C18H6Ca3O12 (R-3): calculated and measured properties

Volume
- calculated, r²SCAN+rVV10: 11.25 Å³/atom
- measured: 11.47 Å³/atom (190 K, diffraction)